Computed values

When Ca2IrAl3 (R-3m) is calculated with DFT-r2SCAN, the λ at the reflectance dip is 410 nm and the reflectance at the local minimum of the reflection spectrum is 44 %.

When La2Pd2Ga (Immm) is calculated with DFT-r2SCAN, the V/N is 23.0 Å³ per atom.

We ran DFT-r2SCAN on CaPt7Sb2P2 (I4/mmm, No. 139) and found that its average atomic basin volume of calcium from Bader analysis is 10.5 Å³, its average atomic basin volume of platinum from Bader analysis is 20.3 Å³, its average atomic basin volume of antimony from Bader analysis is 22.4 Å³ and its average atomic basin volume of phosphorus from Bader analysis is 14.5 Å³.

When Y8Ge3AsTe3 (R-3m, No. 166) is calculated with r2SCAN+rVV10, the Re εr at 633 nm wavelength is 6.8 and the ε″(633 nm) is 12.

When Cm3PS2 (Immm, No. 71) is calculated with DFT-r2SCAN, the formation energy per atom is -2.04 eV atom⁻¹.

We ran DFT-r2SCAN on AlB2-type BaGa2 and found that its shortest Ga–Ga bond length is 2.55 Å and its Ba–Ga nearest-neighbor distance is 3.62 Å.

When BaSrCu4Si2 (P-6m2, No. 187) is calculated with DFT-r2SCAN, the electric field gradient Vzz at Ba is -17.6 ×10²¹ V/m², the EFG asymmetry parameter η at the Ba site is 0.00, the magnitude of e²qQ/h at the Ba site is 100 MHz, the highest NQR transition frequency for Ba is 50.1 MHz, the electric field gradient Vzz at Sr is -6.79 ×10²¹ V/m² and the EFG asymmetry parameter η at the Sr site is 0.00.

When Ba4Pt3Zn (Pmm2, No. 25) is calculated with DFT-r2SCAN, the DOS at EF is 0.50 per eV per atom.

We ran DFT-r2SCAN on ordered Hf0.5Zr0.5O2 (P21/c, No. 14) and found that its elastic constant C44 is 137 GPa, its elastic constant C55 is 110 GPa, its elastic constant C66 is 177 GPa, its elastic constant C15 is 44.8 GPa, its elastic constant C25 is -18.3 GPa and its elastic constant C35 is 49.7 GPa.

We ran DFT-r2SCAN on Pd7AuAs2 (I4/mmm) and found that its ε2 at 3 eV excluding the intraband (Drude) term is 12 and its ε2 at 5 eV excluding the intraband (Drude) term is 5.2.

When Ba2AuSi2 (C2/m) is calculated with DFT-r2SCAN, the shortest Si–Si bond length is 2.34 Å, the Au–Si nearest-neighbor distance is 2.59 Å and the Ba–Si nearest-neighbor distance is 3.30 Å.

When C3H7NO2S (P212121) is calculated with r2SCAN+rVV10, the calculated band gap is 5.08 eV. Experimentally, it has an optical gap of 4.68 eV (powder, UV transmission in KBr pellet).

When MnReF6 (R-3, No. 148) is calculated with r2SCAN+U, the absolute difference between majority- and minority-spin VBM energies is 0.96 eV and the spin splitting between the conduction band edges is 1.47 eV.

When Sr2NH (Fd-3m, No. 227) is calculated with DFT-r2SCAN, the conduction-band effective mass is 0.98 m₀.

We ran DFT-r2SCAN on CrB2 (P63/mmc, No. 194) and found that its elastic constant C11 is 615 GPa, its elastic constant C12 is 120 GPa, its elastic constant C13 is 104 GPa, its elastic constant C33 is 685 GPa and its elastic constant C44 is 242 GPa.

When NaCl-type ZnSe is calculated with DFT-r2SCAN (remark: metallic, and in good metals electrons carry most of the heat), the B/G ratio is 1.98, the compressional wave velocity is 4.62 km s⁻¹, the transverse sound velocity is 2.54 km s⁻¹, the average elastic wave velocity vm is 2.83 km s⁻¹, the Debye temperature is 317 K and the minimum lattice thermal conductivity is 0.76 W/(m·K). Measurements on ZnSe (F-43m) find a longitudinal speed of sound of 4.27 km/s (298 K), a transverse speed of sound of 2.46 km/s and a Debye temperature of 276 K (calorimetric, T→0 limit from published cryogenic heat capacities).